Crystal	Symmetry	Theory	Remark	Cell volume per atom [Å³ per atom]	observed
cubic BCo₆Hf₂	Fm-3m	PET-OMat-S (machine-learned potential)	-	11.8	-
tetragonal Pd₄W	I4/m	MACE-MPA-0 (machine-learned potential)	-	15.2	-
orthorhombic CsSe₃V	C222₁	r2SCAN	-	29.3	-
La2AsN	P4/mmm	PBEsol	-	23.8	-
trigonal Cu₂Pt₇	P-31m	SOGGA11	-	14.6	-
orthorhombic Ge₂Ru₄SiTi	Pmmm	PBEsol	-	13.3	-
tetragonal BCIn₂Ni₂Rh₄	I4/mmm	TM	-	12.9	-
In3Al2P2N2As	Pm	r2SCAN	-	19.5	-
monoclinic PdPtSi₂	P2₁/m	PET-MAD-S 1.6 (machine-learned potential)	-	15.0	-
monoclinic Cu₃Ni₂Y₂	C2/m	r2SCAN	-	16.1	-
monoclinic Co₃PtTi₄	C2/m	MACE-MPA-0 (machine-learned potential)	doubtful	14.0	-
orthorhombic K₂PdSe₂	Cmc2₁	MACE-MPA-0 (machine-learned potential)	-	29.0	-
ZrAg4	C2/m	vdW-DF3-opt2	-	18.0	-
LaVO4	P4/nbm	HSE06	-	13.3	LaVO4 (P21/c): volume = 13.90 Å³/atom (293 K, diffraction)
tetragonal Pt₇Ti	I4/mmm	PBEsol	-	14.9	-
U3Pd2PtIn3	P-6	MACE-MPA-0 (machine-learned potential)	-	21.9	-
BiGaSe3	P21/m	PET-OMAD-S+D3(BJ) (machine-learned potential)	-	27.7	-
In4AlP5	I-4m2	HSE06	-	24.5	-
trigonal Bi₂O₆Zn	P-31m	MACE-MPA-0 (machine-learned potential)	-	13.5	-
orthorhombic Cl₂H₂MgO	Pnma	PBEsol	-	15.0	-
orthorhombic C₂Ge₃Si₃	Pmm2	PBEsol	-	15.7	-
monoclinic As₂GaIn₃N₂	Cm	PET-OMAD-S+D3(BJ) (machine-learned potential)	-	19.2	-
tetragonal CaNO₂Ta	I4/mcm	r²SCAN+D3(BJ)	-	12.0	-
Sr4Zn2N2AsP	Pm	r2SCAN	-	22.2	-
tetragonal Cr₃Si₄	I4/mmm	r2SCAN	-	11.6	-
monoclinic Ba₄GeP₄Sn	P2₁	PET-MAD-S 1.6 (machine-learned potential)	-	31.0	-
Y3ScPt4Ag4	Cm	r2SCAN	-	19.8	-
Ti4Nb4Zn	I4/mmm	PBEsol	-	16.5	-
monoclinic Au₂CoCuIn₂	C2/m	r2SCAN	-	18.7	-
trigonal Cu₂Ni₃Ru	P3m1	r2SCAN	doubtful	11.5	-
monoclinic AsBa₂GeN	P2₁/m	PET-MAD-S 1.6 (machine-learned potential)	-	26.7	-
triclinic HfMo₂O₁₀Zr	P-1	PBEsol	doubtful: it relaxed to a cell whose proportions differ from the given one's by over 8%	17.2	-